DFT results

GGA-PBE gives FeMnLaGe₂ [No. 119] (+3% [110] uniaxial strain) (remark: doubtful) a magnetic moment of 0.39 μ_B/atom.
PET-OMat-S+D3(BJ) (machine-learned potential) gives Ga4SeS3 [P3m1] an atomic volume of 22.2 Å^3/atom.
PBE+D3(BJ) predicts that MoW₂S₆ [No. 8] (+2.4% equibiaxial strain in (001)) has a computed energy gap of 0.97 eV.
GGA-PBEsol gives WTaC₂ [No. 12] an atomic volume of 10.6 Å^3/atom.
r2SCAN+D3(BJ) predicts that Mo₃NbS₈ [No. 25] (+1.2% equibiaxial strain in (010)) has a maximum first-shell S–neighbour separation r_max of 2.459 Å and an out-of-plane strain normal to (010) of -0.401 %.
GGA-PBEsol predicts that La2Au4CdGe [R-3m] (+2.4% biaxial strain in the (10-10) plane) has an atomic volume of 22.5 Å^3/atom.
GGA-PBE gives Hf₂Zr₃Se₁₀ [No. 139] (at a pressure of 1.5 GPa) an atomic volume of 23.4 Å^3/atom.
GGA-PBEsol predicts that Ta2O4S [C2/m] has a computed energy gap of 0.00 eV.
GFN1-xTB (tight binding) gives alpha-Si₃N₄ [No. 159] a computed lowest direct bandgap of 4.818 eV. In experiments on it, the optical gap is 5.6 eV (powder, diffuse reflectance edge).
LDA predicts that SnK₂Cl₆ [No. 225] has a lattice constant a of 9.623 Å, a mass per unit volume of 3.053 g/cm^3, a mean NN distance of 2.634 Å, a d_min(Cl–first shell) of 2.415 Å and a maximum first-shell Cl–neighbour separation r_max of 2.415 Å. In the lab, it shows a = 10.003 Å (K2PtCl6 type) and a density of 2.71 g/cm³ (cubic).
GGA-PBEsol predicts that Mg4Zn3O7 [R-3m] (+1.5% uniaxial strain along [1-100]) has a hole conductivity effective mass (directional harmonic mean) of 1.224 mₑ, a strain-induced change in total energy of 1.567 meV per atom and a stress along the uniaxial loading direction (positive for tension) of 3.705 GPa.
r²SCAN predicts that InYSr₂Se₅ [No. 36] (in the unit cell of Ba₂YInSe₅) has a hole conductivity effective mass (directional harmonic mean) of 0.667 mₑ.
r²SCAN gives Nb5N6 [P63/mcm] (-1% biaxial strain in the (11-20) plane) an out-of-plane strain normal to (112̄0) of 0.677 %.
LDA gives In₃P₂Sb [No. 156] (-2% equibiaxial strain in (0001)) a strain-induced change in total energy of 8.819 meV per atom and an average in-plane stress (tensile positive) of -2.605 GPa.
SevenNet-l3i5 (machine-learned potential) predicts that Al₅CuCrW [No. 123] has an atomic volume of 14.3 Å^3/atom.
GGA-PBEsol gives rock-salt CrN (remark: not the ground state) an atomic volume of 8.3 Å^3/atom. In the lab, it shows a volume of 8.92 Å³/atom (diffraction).